HSE06 run on Pt₁₂SiGe₃ (space group #111) finished: volume per atom = 15.0 Å³ per atom
PBEsol run on Mn₂Pd₁₂BiSb (space group #139) finished: volume per atom = 15.3 Å³ per atom
r2SCAN run on Pd₂AuSn₄ (space group #12) finished: volume per atom = 22.0 Å³ per atom
PET-OMat-S (machine-learned potential) run on Ni₂ZrGe₂ (space group #129) finished: volume per atom = 14.9 Å³ per atom
PBEsol run on Ba₂Zn (space group #140) finished: volume per atom = 40.1 Å³ per atom
r2SCAN+D3(BJ)-ATM run on IrBiSb (space group #14) finished: volume per atom = 23.5 Å³ per atom
SevenNet-0 (machine-learned potential) run on Ba2AuP (space group R3m) finished: volume per atom = 38.8 Å³ per atom
r2SCAN run on CdZnO₂ (space group #36) finished: volume per atom = 12.9 Å³ per atom
PBEsol run on In2AlTe4 (space group I-42m) finished: volume per atom = 33.9 Å³ per atom
MACE-MPA-0 (machine-learned potential) run on MnZnF₄ (space group #14) (remark: not the ground state) finished: volume per atom = 13.2 Å³ per atom
rVV10 run on SnPtS₂Se₂ (space group #8) finished: volume per atom = 23.1 Å³ per atom
rev-vdW-DF2 run on As₄Te₃ (space group #12) finished: volume per atom = 26.0 Å³ per atom
PBEsol run on ZnInSiN3 (space group Cc) finished: volume per atom = 11.8 Å³ per atom
HSE06 run on Sr₃Sn₅ (space group #63) finished: volume per atom = 31.7 Å³ per atom; vs lab value: volume = 30.90 Å³/atom (diffraction)
PET-OMat-S+D3(BJ) (machine-learned potential) run on Au2N4TeSe (space group P1) (remark: doubtful: it relaxed to a cell whose proportions differ from the given one's by over 8%) finished: volume per atom = 25.2 Å³ per atom
HSE06 run on Li₂BaSiTe₄ (space group #121) finished: volume per atom = 31.6 Å³ per atom
r2SCAN run on In₂PSb (space group #11) finished: volume per atom = 24.3 Å³ per atom
PET-OMat-S (machine-learned potential) run on RuCu₂Al₃ (space group #123) finished: volume per atom = 13.4 Å³ per atom
PET-OMAD-S (machine-learned potential) run on Sc₃Rh (space group #62) finished: volume per atom = 20.7 Å³ per atom
PBEsol run on Pt₄Sn (space group #87) finished: volume per atom = 15.9 Å³ per atom
r2SCAN run on Mn₂V₂Cr₃Ru (space group #47) (remark: doubtful) finished: volume per atom = 13.3 Å³ per atom
r2SCAN+rVV10 run on VMoNi₁₄ (space group #44) finished: volume per atom = 10.7 Å³ per atom
PBEsol run on BaIn2Ir4Sn4 (space group I-42m) finished: volume per atom = 21.9 Å³ per atom
PET-OMat-S (machine-learned potential) run on Ge₇Sb (space group #160) finished: volume per atom = 21.3 Å³ per atom
HSE06 run on Cu₃AgGa₂Al₂Te₈ (space group #5) finished: volume per atom = 28.4 Å³ per atom
r2SCAN run on B1 calcium selenide finished: volume per atom = 26.2 Å³ per atom
HSE06 run on Cd₂SnSeS₃ (space group #1) finished: volume per atom = 27.0 Å³ per atom
r2SCAN run on Cd₃Zn₂Te₄Se (space group #8) finished: volume per atom = 31.1 Å³ per atom
PBEsol run on Na₂BaSrB₂O₆ (space group #8) finished: volume per atom = 12.8 Å³ per atom
PET-OMAD-S (machine-learned potential) run on Ga5NP4 (space group Imm2) finished: volume per atom = 18.0 Å³ per atom
PBEsol run on RbNa₂Au₃BiSb (space group #160) finished: volume per atom = 26.7 Å³ per atom
PET-OMat-S (machine-learned potential) run on BaSrCa2Cu2N2 (space group Amm2) finished: volume per atom = 22.9 Å³ per atom